Co1 Ni1 O6 Ti2 (space group R3), [0001] axis strained uniaxially by +0.5% / DFT-PBEsol / length of lattice vector a 5.004 Å / c-axis lattice parameter 13.71 Å / calculated density 5.182 g/cc / mean nearest-neighbour distance 1.905 Å / minimum first-shell coordination distance d_min of Ti 1.875 Å / maximum distance from Ti to its first-shell neighbors 2.095 Å
Br1 P1 Zn2 (space group R3m), (0001)-plane biaxial strain: -1% / PBE+D3(BJ) / εzz (z normal to the (0001) plane) 0.530 %
Li3FeN2 (space group Ibam), at 4 GPa / DFT-PBEsol / length of lattice vector a 4.691 Å / cell parameter along the b axis 9.276 Å / c-axis lattice parameter 4.575 Å / calculated density 3.493 g/cc / mean nearest-neighbour distance 1.958 Å / minimum first-shell coordination distance d_min of N 1.877 Å; vs experiment: Li3FeN2 (Ibam): a = 4.872, b = 9.677, c = 4.792 Å (powder, X-ray diffraction, on the paper's own axes)
La1 Lu1 O6 Y2 (space group Pm), [010] axis strained uniaxially by -1% / WC (remark: doubtful) / effective mass of electrons 0.96 mₑ
In2Ga2SbAs3 (space group Pm) / DFT-PBEsol (remark: without LO-TO splitting) / maximum zone-center phonon frequency (no LO-TO splitting) 254 1/cm
Eu2 Ga9 Sr3 (space group R-3m) / PBE+U / E_f -0.44 eV atom⁻¹
neodymium aluminate (NdAlO3) (space group R-3c) / DFT-PBE / mean atomic volume 10.8 Å³ per atom; vs experiment: volume 10.69 Å³/atom (diffraction)
SnSiO4 (space group Cmmm), -3% biaxial strain in the (100) plane / DFT-PBEsol / mean atomic volume 9.5 Å³ per atom
O9 P2 Sr2 V1 (space group Cc) / DFT-r2SCAN / calculated band gap on the k-point mesh, which may exceed the true gap (0 if below 0.1 eV) 0.65 eV
Al1 Ga1 N1 P1 (space group R3m), at 2.5 GPa / DFT-r2SCAN / length of lattice vector a 3.443 Å / c-axis lattice parameter 17.35 Å / calculated density 3.963 g/cc / mean nearest-neighbour distance 2.052 Å / minimum first-shell coordination distance d_min of N 1.970 Å / maximum distance from N to its first-shell neighbors 2.043 Å
Sn2SiGeO8 (space group Pmmn) / LAK (remark: doubtful: it includes the strain energy of another functional's geometry) / total-energy difference E − E(ordered Imm2) -2.115 meV atom⁻¹
Ba3 Hf1 O9 Zr2 (space group Cmmm), (001)-plane biaxial strain: -3% / DFT-PBEsol / strain energy 34.50 meV atom⁻¹ / mean in-plane stress (negative in compression) -13.21 GPa
Hf1 N6 Nb5 (space group P-6m2), [11-20] axis strained uniaxially by +2.4% / DFT-PBEsol / length of lattice vector a 2.982 Å / c-axis lattice parameter 16.42 Å / calculated density 9.404 g/cc / mean nearest-neighbour distance 2.186 Å / minimum first-shell coordination distance d_min of Nb 2.169 Å / maximum distance from Nb to its first-shell neighbors 2.222 Å
BaAlGe (space group P-6m2), +2.25% biaxial strain in the (0001) plane / DFT-PBE / density of states within about 0.2 eV of the Fermi energy 0.563 states/eV per atom / Fermi-surface average of vF 4.682 10⁵ m/s / strain energy 9.311 meV atom⁻¹ / mean in-plane stress (negative in compression) 2.195 GPa
MnFeAl2 (space group P4/mmm) / DFT-PBE / length of lattice vector a 4.062 Å / c-axis lattice parameter 3.019 Å / calculated density 5.490 g/cc / mean nearest-neighbour distance 2.531 Å
LiAlS2 (space group P3m1) / DFT-PBEsol / C33 58.01 GPa / C44 11.93 GPa
C3 Pb1 Si2 (space group Imm2), [010] axis strained uniaxially by +2.4% / mBJ / direction-averaged hole mass mh (harmonic mean) 0.869 mₑ
Ge5 P8 Si1 (space group Pm) / PBE0 / calculated direct gap Eg,dir 1.192 eV
Ga1 In2 Sb3 (space group P3m1) / PBE+D3 / C44 19.95 GPa
La2CuIn (space group P4/mmm) / MACE-MPA-0 (machine-learned potential) (remark: without LO-TO splitting) / maximum zone-center phonon frequency (no LO-TO splitting) 106 1/cm
zircon lutetium orthovanadate, [001] axis strained uniaxially by +4.5% / DFT-r2SCAN / effective mass of electrons 1.20 mₑ
In1 N5 Sc4 (space group I4/m), (001)-plane biaxial strain: +2% / DFT-r2SCAN / length of lattice vector a 7.331 Å / c-axis lattice parameter 4.479 Å / calculated density 5.031 g/cc / mean nearest-neighbour distance 2.237 Å / minimum first-shell coordination distance d_min of N 2.237 Å / maximum distance from N to its first-shell neighbors 2.398 Å
gamma-TiCu / DFT-PBEsol / density of states within about 0.2 eV of the Fermi energy 0.602 states/eV per atom / Fermi-surface average of vF 3.928 10⁵ m/s
Cd1 O2 Zn1 (space group P3m1), cell parameters taken from MgZnO2 / revPBE / calculated band gap 0.22 eV